Simulation summary

When LaNiAs in P63/mmc is calculated with PBE, the volume per atom is 20.8 Å³/atom.
When H2Cl2O5 in Cm is calculated with r2SCAN+D4, the volume per atom is 13.8 Å³/atom.
When Mn2Tl7F11 in Amm2 is calculated with r2SCAN+U, the volume per atom is 18.9 Å³/atom.
When MnCuO3 in Cmmm is calculated with r2SCAN, the volume per atom is 9.7 Å³/atom.
As measured, Fe2SrO4 (P21/c) has a volume of 14.32 Å³/atom (diffraction). We ran r2SCAN on Fe2SrO4 in Cmc2_1 and found that its volume per atom is 14.1 Å³/atom.
We ran r2SCAN+rVV10 on CoLiRb2Br6 in P-3m1 and found that its volume per atom is 28.0 Å³/atom.
When FeRe4Hf9 in P6_3/mmc is calculated with r2SCAN, the volume per atom is 19.0 Å³/atom.
Experimentally, MgTe2O5 (Pbcn) has a volume of 14.44 Å³/atom (295 K, diffraction). When MgTe2O5 in Pbcn is calculated with HSEsol, the volume per atom is 14.2 Å³/atom.
We ran r2SCAN on ZnPdHf in P-62m and found that its volume per atom is 16.8 Å³/atom.
When NaCoSnO4 in P21/c is calculated with r2SCAN, the volume per atom is 10.4 Å³/atom.
When Cd3CuKS4 in R3m is calculated with HSEsol, the volume per atom is 23.1 Å³/atom.
When CsAu2N in Fd-3m is calculated with r2SCAN+rVV10, the volume per atom is 25.6 Å³/atom.